- monoclinic Be₃HgS₂Te₂ [Cm, no. 8]: PBEsol calculated density 5.495 g/cm3, avg. NN distance rNN 2.328 Å, a-axis lattice constant 31.92 Å, b lattice parameter 3.518 Å, lattice parameter c 5.913 Å, conventional-cell β 95.27 degrees
- orthorhombic ZnBeS₂ [Pmn2₁, no. 31]: LDA conduction-band effective mass 0.39 m0
- hexagonal Sc₃C [P6₃/mcm, no. 193], keeping the Sc₃O lattice: LDA near-Fermi-level density of states (DOS, window half-width ≈ 0.2 eV) 1.528 states/eV per atom
- cubic AgIn₅S₈ [F4̄3m, no. 216]: HISS average volume per atom 22.6 Å3/atom
- NbIr [Cmcm]: LDA near-Fermi-level density of states (DOS, window half-width ≈ 0.2 eV) 0.730 states/eV per atom, average band velocity magnitude at EF 4.003 10⁵ m/s
- monoclinic In₃NiCo₂ [C2/m, no. 12]: r2SCAN average volume per atom 15.4 Å3/atom
- IrRu3 [P63/mmc]: MS-PBEl average volume per atom 13.5 Å3/atom
- monoclinic Zn₃STe₂ [Cc, no. 9]: Stillinger-Weber (force field) average volume per atom 25.4 Å3/atom
- TaNbO2I4 [Cm]: HSE06+D3 calculated density 6.161 g/cm3, avg. NN distance rNN 2.370 Å, a-axis lattice constant 15.79 Å, b lattice parameter 3.855 Å, lattice parameter c 7.469 Å, conventional-cell β 105.3 degrees
- orthorhombic AuY [Cmcm, no. 63]: PBEsol intrinsic resistivity at 300 K 27.0 μΩ cm
- monoclinic AlPO₄ [P2/c, no. 13]: r2SCAN lowest zone-center optical phonon frequency (negative if imaginary) 299.5 cm-1, average ε∞ 3.317, zero-frequency electronic refractive index (directional average) 1.821 [lab value: AlPO4 (P3221): electronic permittivity 2.32 (in the basal plane, optical value quoted from Weber's handbook); AlPO4 (berlinite, P3121): refractive index 1.524 (mean of ordinary and extraordinary indices, wavelength not clearly stated)]
- cubic V₄NbZr [F4̄3m, no. 216], -1% [111] uniaxial strain: PET-OMAD-S (machine-learned potential) (remark: without LO-TO splitting) maximum zone-center phonon frequency (no LO-TO splitting) 320 cm-1